Ge2SSe3 (C2) by HSE06@PBE => calculated direct gap Eg,dir 2.707 eV
ZrHf2S4Se2, 2D form, uniaxial strain of +0.8% parallel to the shortest primitive vector by DFT (PBEsol) => calculated direct gap Eg,dir 0.960 eV
GeHf2O6 (C2) by GLLB-SC => calculated direct gap Eg,dir 8.261 eV
Al2PAs (R3m, No. 160) by HSE06@PBE => calculated direct gap Eg,dir 2.997 eV
Ti2LaKO6 (P4/mmm, No. 123) by revTPSS => calculated direct gap Eg,dir 2.122 eV
MgSe (F-43m, No. 216), fixed MgS cell by GW (G₀W₀@PBE) => calculated direct gap Eg,dir 4.805 eV [observed: unstrained MgSe (zinc blende, F-43m): band gap = 4.05 eV (300 K)]
WS2, 2D form by MS2 => calculated direct gap Eg,dir 1.949 eV
Y2MgO4 (I4/mmm, No. 139), fixed MgLa2O4 cell by hybrid DFT (HSE06) => calculated direct gap Eg,dir 4.471 eV
WMoSe4, sheet by PBE0@PBE => calculated direct gap Eg,dir 2.771 eV
eskolaite (Cr2O3), (11-20) plane strained biaxially by +1%, remaining dimensions unchanged by DFT (PBE) => calculated direct gap Eg,dir 1.800 eV [observed: Cr2O3 (corundum, R-3c): smallest direct gap = 3.2 eV (film, 300 K, UV-Vis-IR absorption)]
SnGeSeTe, 2D form, uniaxial strain of -0.8% parallel to the shortest primitive vector by HSE06@PBE => calculated direct gap Eg,dir 1.007 eV
BaTiO3 (Amm2) by GW (G₀W₀@PBE) => calculated direct gap Eg,dir 4.045 eV [observed: BaTiO3 (P4mm): smallest direct gap = 3.05 eV (298 K, optical absorption)]